Calculated properties

As measured, Al0.8In0.2N (alloy, P63mc) has a band gap of 4.44 eV (film, in the basal plane, 300 K, spectroscopic ellipsometry). We ran HSE on orthorhombic InAl4N5 (#33) and found that its theoretical E_g is 4.22 eV.
We ran HSE on trigonal HgB2S2 (#164) and found that its theoretical E_g is 0.00 eV.
When hexagonal BaTaNbO6 (#173) is calculated with r2SCANh, the theoretical E_g is 5.24 eV.
When monoclinic Cd3SiAs3 (#13) is calculated with HSE, the theoretical E_g is 0.00 eV.
When hexagonal LiNbTeSe (#186) is calculated with HSE, the theoretical E_g is 0.91 eV.
We ran DD-r2SCANH with spin-orbit coupling on tetragonal Ag4CuI5 (#85) and found that its theoretical E_g is 2.68 eV.
We ran revTPSS on Ta2VRh (Fm-3m) and found that its theoretical E_g is 0.00 eV.
When orthorhombic Sn2Ge3PI (#43) is calculated with HSE, the theoretical E_g is 0.39 eV.
We ran DD-RSH-CAM on orthorhombic LiAl2PS2 (#58) and found that its theoretical E_g is 4.08 eV.
When triclinic BiOF2 (#2) is calculated with HSE06+D3, the theoretical E_g is 2.42 eV.
We ran HSE on monoclinic KNa5AlAs3 (#14) and found that its theoretical E_g is 1.09 eV.
When monoclinic TlBiO2 (#13) is calculated with HSE, the theoretical E_g is 1.84 eV.
We ran HSE on triclinic Cs3(P2O2F10)(PF6) (#2) and found that its theoretical E_g is 6.56 eV.
We ran HSE on SrAgAs (P63/mmc) and found that its theoretical E_g is 0.38 eV.
We ran r²SCAN on orthorhombic LiZn3 (#62) and found that its theoretical E_g is 0.00 eV.
We ran HSE on triclinic ScAsS4 (#2) and found that its theoretical E_g is 2.48 eV.
When triclinic BaCa(O2)2 (#2) is calculated with PBE0, the theoretical E_g is 5.41 eV.
In the lab, InP (P63mc) shows a band gap of 1.42 eV (nanostructure, 300 K, photoluminescence). We ran HSE on wurtzite indium phosphide and found that its theoretical E_g is 1.48 eV.
When LaY3Rh3PtSbTe3 (Amm2) is calculated with HSE, the theoretical E_g is 0.83 eV.
When orthorhombic Na2PdS2 (#36) is calculated with GGA-PBEsol, the theoretical E_g is 0.93 eV.
When hexagonal Hf2B2C (#194) is calculated with r²SCAN, the theoretical E_g is 0.00 eV.
When trigonal Bi2Ga2Te5 (#164) is calculated with HSE, the theoretical E_g is 0.60 eV.
When trigonal yttrium titanium tantalate (#149) is calculated with r²SCAN, the theoretical E_g is 3.83 eV.
When orthorhombic SrTi2O5 (#59) is calculated with HSE, the theoretical E_g is 4.86 eV.
When tetragonal Cu2AlBTe4 (#82) is calculated with HSE, the theoretical E_g is 1.91 eV.
When triclinic Hg3V2O6 (#2) is calculated with HSEsol, the theoretical E_g is 1.85 eV.
We ran HSE on tetragonal CuAuInGaTe4 (#82) and found that its theoretical E_g is 0.70 eV.
When GaSi2Se (P3m1) is calculated with HSE, the theoretical E_g is 1.40 eV.
When orthorhombic Zn2InPS2 (#29) is calculated with HSE, the theoretical E_g is 2.49 eV.
We ran r²SCAN on cubic Hf2CrCo20B6 (#225) and found that its theoretical E_g is 0.00 eV.
When tetragonal Ca4TlSn3 (#123) is calculated with r²SCAN, the theoretical E_g is 0.00 eV.
When monoclinic Zn3Te2Se (#9) is calculated with HSE, the theoretical E_g is 2.23 eV.